Simulation summary

With DFT (r2SCAN), we obtain for stannite-type CuZn2InS4 a volume of 20 Å³/atom. With r²SCAN+rVV10, we obtain for Ba2SnTe3 (P-3m1) a shear modulus of 20 GPa and a Young's modulus of 50 GPa. With r²SCAN+D4, we obtain for TbB (R-3m) (remark: 4f moments left out; the magnetic order is undecided) a net moment of 0.0 μB/atom. With r²SCAN+rVV10, we obtain for Pr12Si5Se28 (P1) a density of 5.71 g/cm³ and an energy above competing phases of 4 meV/atom. As measured, Pr3Si1.25Se7 (alloy, hexagonal, P63) has a density of 5.7899 g/cm³ (X-ray density). With a hydrogen-like model (on r²SCAN+rVV10's band mass), we obtain for interstitial C (C_i) in Cu2SiTe3 (Cc) (remark: a hydrogen-like estimate) a defect's deepest level, from the nearer band edge of 0.11 eV. With vdW-DF-cx, we obtain for ScSe2Br (P21/m) a net moment of 0.0 μB/atom. Calculations on ilmenite-type LiNbO3 (R-3) (no spin) with r²SCAN+rVV10 yield a calculated band gap of 4.4 eV. Measurements on LiNbO3 (trigonal, R3c) find a band gap of 4.2 eV (single crystal). With r²SCAN+rVV10, we obtain for NaIn (Fd-3m) a volume of 24 Å³/atom. As measured, it has a volume of 24.63 Å³/atom (diffraction).